PET-OMat-S (machine-learned potential) gives Ba3RuPd4Au4 in P2 a bulk modulus B of 79 GPa.

DFT-r2SCAN predicts that a Sr_Mg center in γ-Mg2GeO4 (1 in 8) has a unit-cell edge length a of 8.416 Å, a doped-site bond distance d_avg, averaged over the 6 nearest neighbours of 2.319 Å and a per-atom volume change ΔV/V_0 of 6.232 %.

DFT-r2SCAN gives the (11-20) surface of Hf4SbAsP2 in P-6m2 (3.7 Å film) a surface formation energy of 1.19 J m⁻².

DFT-r2SCAN gives a Ru_Ir center (site 1 of 2) in Sc2Ir3Rh3B4 in P2/m, No. 10 (1 in 6) a ΔE_sub of 0.01 eV.

DFT-r2SCAN predicts that Y4P3Bi in Pm-3m has a D_calc of 5.424 g cm⁻³, a mean nearest-neighbour distance of 2.930 Å, a unit-cell edge length a of 5.861 Å and a mean separation ⟨d⟩ between phosphorus and its 6 closest neighbors of 2.930 Å.

DFT-PBEsol gives the Ag4Cu(100) surface in Cmcm, No. 63 (7.9 Å film) an E_vac − E_F of 4.34 eV.

DFT-r2SCAN predicts that BeZn3S4 in P-43m has a bulk modulus B of 83 GPa.

DFT-r2SCAN gives Mg3ZnV2O8 in R-3m, No. 166 a maximum local spin moment of 1.031 μB and a mixing energy relative to Mg2VO4 and Zn2VO4 in the Fd-3m structure of -3.860 meV atom⁻¹.

DFT-r2SCAN gives CrB4 in Pnnm a unit-cell edge length a of 4.705 Å, a unit-cell parameter b of 5.445 Å, a c of 2.845 Å, a D_calc of 4.338 g cm⁻³, a mean nearest-neighbour distance of 1.787 Å and a mean separation ⟨d⟩ between chromium and its 12 closest neighbors of 2.166 Å. Measurements on CrB4 (Pnnm) find a = 4.747, b = 5.48, c = 2.868 Å (single crystal, single-crystal X-ray diffraction, on the paper's own axes) and a density of 4.25 g/cm³ (theoretical density).

DFT-HSE06 gives Fe3Pd2Ni2 in P-1, No. 2 (remark: doubtful: the cells may be in different spin or electronic states, so their differences needn't come from the stated change) a magnetic moment per atom of 1.65 μB/atom.

DFT-HSE06 predicts that a Hg_Al center in MgAl2O4 spinel in Fd-3m, No. 227 (1 in 16) (remark: doubtful: it includes the strain energy of another functional's geometry) has a ΔE_sub of 10.56 eV.

PET-OMat-S (machine-learned potential) predicts that a neutral V_N center (site 2 of 6) in Sc3In2AlN6 in Pm, No. 6 (48-atom cell, from the pure elements) has an E_f of 2.54 eV.